Calculated properties

crystal	symmetry	system	experiment	functional	remark	average volume per atom [Å³/atom]
HfZrCl8 (hafnium zirconium chloride)	No. 3	-	-	MACE-MPA-0+D3(BJ) (machine-learned potential)	-	28
CrTiHfN3 (chromium titanium hafnium nitride)	No. 156	under uniaxial strain of +1.2% in the [0001] direction	-	SevenNet-l3i5 (machine-learned potential)	-	10
delafossite AgTaN2	-	+1% (11-20) biaxial strain	-	PET-MAD-S 1.6 (machine-learned potential)	-	14
Ta-Ti-Ru-Co compound TaTiRu2Co2	No. 44	-	-	DFT-PBEsol	-	13
HgCdTe2	R3m	-	-	PBE+D3(BJ)	doubtful	36
HfGeSi2O8	No. 47	under 10 GPa	-	DFT-PBEsol	-	9
KLaFeTaO6	No. 216	-	-	PET-OMat-S (machine-learned potential)	-	12
Mg4MnO5	R-3m	+1.6% uniaxial strain along [0001]	-	MACE-MPA-0 (machine-learned potential)	-	10
TiV2WN4	Pmm2	-0.8% biaxial strain in the (001) plane	-	PET-OMat-S (machine-learned potential)	-	9
Ti2CrCN2	P-3m1	-	-	PET-OMat-S (machine-learned potential)	-	10
MnSn2	I4/mcm	-	volume = 19.94 Å³/atom (157 K, diffraction)	PET-OMat-S (machine-learned potential)	-	19
AuInSTe	No. 24	-	-	PET-OMat-S (machine-learned potential)	-	29
wurtzite copper monoiodide	-	-	volume = 28.51 Å³/atom (diffraction)	GFN1-xTB (tight binding)	-	30
GaAl4As5 (gallium aluminum arsenide)	No. 160	-	-	DFT (LDA)	-	22
Ge2ZrNbO6	No. 123	-	-	DFT (r2SCAN)	-	13
Na3GdBr6 (sodium gadolinium bromide)	No. 146	under uniaxial strain of +0.75% in the [0001] direction	-	DFT-PBE	-	33
InBGaAl2As5	No. 160	-	-	DFT-PBEsol	-	22
CuPt-ordered InGaAs2	R3m	+2.4% biaxial strain in the (0001) plane	-	DFT-PBE	-	28
FeCo6	Cmcm	-	-	DFT-PBEsol	-	11
BaSrFeBiSe6	No. 216	-	-	DFT-PBE	-	29
rhombohedral perovskite cesium triiodogermanate	-	-	volume = 42.79 Å³/atom (293 K, diffraction)	DFT-PBEsol	-	41
In3Ga2As5 (indium gallium arsenide)	No. 160	+0.8% (11-20) biaxial strain	-	PET-OMat-S (machine-learned potential)	-	28
ScSi2NbO8	No. 119	-	-	PET-OMat-S (machine-learned potential)	-	11
Co	Fm-3m	-	volume = 11.17 Å³/atom (diffraction)	rSCAN	-	11
zinc-blende cadmium(II) telluride	-	under uniaxial strain of -1% in the [111] direction	unstrained CdTe (F-43m): volume = 34.01 Å³/atom (diffraction)	PET-OMAD-S+D3(BJ) (machine-learned potential)	-	33
GdCo2Ge2 (gadolinium cobalt germanide)	No. 139	-	-	PET-OMat-S (machine-learned potential)	-	16
Ba-Ca-Al-Ga compound BaCaAl7Ga	No. 3	-2% (010) biaxial strain	-	DFT-PBE	-	22
Zr3Si3N8	No. 146	-	-	DFT (r2SCAN)	-	12
Ag2PbO2 (silver plumbite)	No. 15	+3% (001) biaxial strain	unstrained Ag2PbO2 (C2/c): volume = 17.30 Å³/atom (diffraction)	CHGNet 0.3.0 (machine-learned potential)	-	19
TaMoS4 (tantalum molybdenum sulfide)	No. 6	-	-	PBE+D3(BJ)	-	18
K2CaC2O6	R-3m	-1% biaxial strain in the (10-10) plane	unstrained K2CaC2O6 (R-3m): volume = 13.80 Å³/atom (diffraction)	DFT-PBEsol	-	13
Sr2TiSnO6 (strontium titanium tin oxide)	No. 123	under 5 GPa	-	MACE-MPA-0 (machine-learned potential)	-	13